Computed values

SevenNet-l3i5 (machine-learned potential) run on Al4CoNi2Pt [I4/mmm, no. 139] finished: formation enthalpy = -0.72 eV per atom
WC run on AlB3Ga2P6 [P3m1, no. 156] (remark: doubtful: it includes the strain energy of another functional's geometry) finished: formation enthalpy = 0.10 eV per atom
r2SCAN meta-GGA run on Y2ScInN4 [P2/m] (remark: doubtful: it includes the strain energy of another functional's geometry) finished: formation enthalpy = -1.51 eV per atom
DFT-LDA run on Nb3S8Sn [R3m, no. 160] (remark: doubtful: it includes the strain energy of another functional's geometry) finished: formation enthalpy = -0.88 eV per atom
PET-OMat-S+D3(BJ) (machine-learned potential) run on BiSbTe3 [Cm, no. 8], Cm ordering, 48% unlike pairs finished: formation enthalpy = -0.17 eV per atom
PET-OMAD-S (machine-learned potential) run on ScAlN2 [C2/m] finished: formation enthalpy = -1.66 eV per atom
r2SCAN meta-GGA run on LuNbO4 [P-4m2, no. 115] finished: formation enthalpy = -3.26 eV per atom
vdW-DF-C09 run on GeMgO2 [Amm2, no. 38] (remark: doubtful: it includes the strain energy of another functional's geometry) finished: formation enthalpy = -1.88 eV per atom
r2SCAN meta-GGA run on TaTiW2 [Cmm2, no. 35] finished: formation enthalpy = 0.01 eV per atom
DFT (PBE) run on Ir2NiSi4Ta [Pm, no. 6] finished: formation enthalpy = -0.30 eV per atom
MACE-MPA-0+D3(BJ) (machine-learned potential) run on MgNbO6Ta [P42nm, no. 102] finished: formation enthalpy = -2.94 eV per atom
optB88-vdW run on PbTe2Zn [P3m1, no. 156] finished: formation enthalpy = -0.39 eV per atom
DFT (PBEsol) run on ordered Cd0.625Zn0.375Se [Cm, no. 8] (remark: doubtful: it includes the strain energy of another functional's geometry) finished: formation enthalpy = -0.58 eV per atom
MACE-MPA-0 (machine-learned potential) run on In2NP [P-4m2, no. 115] finished: formation enthalpy = 0.03 eV per atom
DFT (PBEsol) run on Al2NP [P-4m2, no. 115] finished: formation enthalpy = -0.76 eV per atom
DFT (PBE) run on InOF [Fddd] finished: formation enthalpy = -1.98 eV per atom
DFT (PBEsol) run on Ba3P2SZn [P4/mmm, no. 123] (remark: doubtful: it includes the strain energy of another functional's geometry) finished: formation enthalpy = -1.17 eV per atom
DFT (PBEsol) run on CHf2Si [Imm2, no. 44] finished: formation enthalpy = -0.37 eV per atom
DFT (PBE) run on BaCaO6Ti2 [P4mm, no. 99] finished: formation enthalpy = -3.10 eV per atom
MACE-MPA-0 (machine-learned potential) run on ordered Ta0.5Nb0.5N [P-6, no. 174] finished: formation enthalpy = -1.00 eV per atom
vdW-DF run on I6K2Te [Fm-3m, no. 225] (remark: doubtful: it includes the strain energy of another functional's geometry) finished: formation enthalpy = -1.13 eV per atom
SevenNet-0 (machine-learned potential) run on LaNbO4 [Cmmm, no. 65] finished: formation enthalpy = -2.92 eV per atom
DFT (PBEsol) run on Sn2CdZnO4 [Cm] (remark: doubtful: it includes the strain energy of another functional's geometry) finished: formation enthalpy = -1.18 eV per atom
DFT-LDA run on ordered AlAs0.5Sb0.5 [R3m, no. 160] finished: formation enthalpy = -0.28 eV per atom
SevenNet-l3i5 (machine-learned potential) run on AlCoCu [F-43m, no. 216] finished: formation enthalpy = 0.09 eV per atom
DFT-LDA run on CoCu2Al [P2/m] (remark: doubtful: it includes the strain energy of another functional's geometry) finished: formation enthalpy = -0.15 eV per atom
SevenNet-l3i5 (machine-learned potential) run on BaSnZr2O6 [P4/mmm] finished: formation enthalpy = -2.74 eV per atom
MACE-MPA-0 (machine-learned potential) run on Na2NbO6Ta [P4/mmm, no. 123] finished: formation enthalpy = -2.68 eV per atom
DFT (PBE) run on AlCo2Ti [P4/mmm, no. 123] finished: formation enthalpy = -0.55 eV per atom [measured: AlCo2Ti (Fm-3m): formation enthalpy = -220 kJ/mol (powder, 298 K, high-temperature direct synthesis calorimetry)]
PBE+U run on GdPd4B4 [P42/nmc] finished: formation enthalpy = -0.28 eV per atom
DFT (PBEsol) run on As3Ga2In2P [Pm, no. 6] finished: formation enthalpy = -0.25 eV per atom
DFT (PBE) run on ordered AlP0.2Sb0.8 [R3m, no. 160] finished: formation enthalpy = -0.21 eV per atom